DFT results

Crystal, Symmetry, System, Method, Result, expt.
CdPdSb, "F-43m, #216", -, DFT (PBEsol), logarithmic mean energy of the phonons that couple 9.7 meV; product of λ and the phonons' mean square energy 53 meV², -
ScMg2NbC, P3m1, -, r2SCAN meta-GGA, volume 18.4 Å³ per atom, -
arsenopyrite-type RuSbTe, -, temperature: 300, "Boltzmann equation in PET-MAD, on a structure that the potential relaxed and DFT didn't", share of the lattice thermal conductivity that is tunnelling between modes at 300 K by the Boltzmann equation in a learned potential 0.0 %; share of the heat-carrying phonons' scattering that is by four-phonon collisions at 300 K by the Boltzmann equation in a learned potential 3 %; free path beyond which half of the heat is carried at 300 K by the Boltzmann equation in a learned potential 100.3 nm, -
VS3, "Ama2, #40", -, r2SCAN meta-GGA, volume 25.8 Å³ per atom, -
CuNiLi5Si2, "P21/m, #11", -, r2SCAN meta-GGA, energy of formation -0.28 eV per atom, -
Al4CO4, "I-4, #82", -, r2SCAN meta-GGA, mean electron mass 0.37 electron masses, -
CsBrCl2, "R-3m, #166", -, r2SCAN+rVV10, volume 31.8 Å³ per atom, -
CaSr3Br8, "Pm-3m, #221", -, r2SCAN+rVV10, energy of formation -2.35 eV per atom, -
ZnTc3Hf3Ge2, "P-62m, #189", -, anisotropic Eliashberg theory in r2SCAN, superconducting temperature by anisotropic Eliashberg theory in r2SCAN 4.1 K, -
fluorite-type RaF2, -, -, r2SCAN meta-GGA, volume 21.8 Å³ per atom, volume = 21.52 Å³/atom (diffraction)
TaHg3OF5, "P1, #1", -, HSE06 hybrid DFT, calculated least direct gap 3.19 eV, -
CdCrO4, I41/amd, -, r2SCAN meta-GGA, energy of formation -1.67 eV per atom, -
Ti3ZrC4, "Pm-3m, #221", -, r2SCAN meta-GGA, volume 10.9 Å³ per atom, -
Cu2CaGe2, "I4/mmm, #139", -, r2SCAN meta-GGA, density 6.02 g/cm³; energy above competing phases -46 meV/atom; cohesive energy 3.94 eV/atom; states at Fermi level 0.30 per eV per atom, -
HgZn3Se4, Pmm2, -, r2SCAN+rVV10, "hole mass in the heaviest direction 7.87 mₑ; holes' distance to the next band at their edge 0.08 eV; electrons' least distance to the next band, among the states near their edge 1.90 eV; holes' least distance to the next band, among the states near their edge 0.01 eV; distance from the electrons' edge to the other spin's 0.00 eV; distance from the holes' edge to the other spin's 0.00 eV", -
Al3Ir4Mg, "I4/mmm, #139", -, "phonons alone in r2SCAN, at 300 K", mean free path of electrons at 300 K in r2SCAN 105.7 nm, -
InPd2Zr2Sb, "I-42d, #122", -, "r2SCAN, averaged at 300 K", mean hole mass 1.02 mₑ, -
SnAlBa, "P-6m2, #187", -, r2SCAN+rVV10, volume 32.1 Å³ per atom, -
LaYAu4Tl2, R-3m, -, r2SCAN meta-GGA, density 12.86 g/cm³; energy above competing phases 44 meV/atom; cohesive energy 3.87 eV/atom; states at Fermi level 0.47 per eV per atom, -
PtCuTe3, "R3m, #160", -, PBE with spin-orbit coupling, mean spin splitting at the Fermi level in PBE 82 meV, -
TaSiTe, "P4/nmm, #129", -, r2SCAN meta-GGA, resistivity at 300 K of a square wire 8 nm wide in r2SCAN 38.9 μΩ cm, -
ThLi2KP2, "R-3m, #166", -, r2SCAN meta-GGA, energy of formation -0.98 eV per atom, -
CuPt2Li, "Pmm2, #25", -, r2SCAN meta-GGA, resistivity at 300 K 5.5 μΩ cm, -
Au5Li, "Cmmm, #65", -, r2SCAN meta-GGA, energy of formation -0.25 eV per atom, -